Simulation summary

Mn5Si3 (No. 193) | HSE | N(E) within ~0.4 eV of E_F 0.325 states/eV per atom
GaBiO3 (No. 54), (001) surface, 14.9 Å thin film | HISS | calculated E_gap 3.55 eV
Al5In3P6Sb2 (No. 8), neutral phosphorus vacancy (V_P) (site 1 of 6), periodic cell with 48 atoms | MS1 | N(E) within ~0.4 eV of E_F 0.087 states/eV per atom
CoAsO4 (No. 12) | rVV10+U (remark: doubtful) | harmonic mean of the directional hole effective masses 2.939 m0
Zr3Co2PtAl3 (P-62m), (10-10) surface, 18.0 Å film | HSE (remark: doubtful: it includes the strain energy of another functional's geometry) | surface energy 2.24 J/m²
Nb2SbO7F (No. 65) | HSE | enthalpy of formation -2.43 eV atom⁻¹
ordered InSe1.25S0.75 (No. 8) | HSE06+D3(BJ) | V/N 23.6 Å³/atom
GdNbO4 (gadolinium niobate) (No. 15) | GGA-PBEsol | a-axis lattice constant 7.053 Å | b 11.03 Å | c lattice constant 5.083 Å | mass density 6.995 g/cc | average nearest-neighbor distance 1.957 Å | lattice parameter β (conventional cell) 131.0 deg; vs experimental value: b = 11.09 Å (diffraction, on the paper's own axes)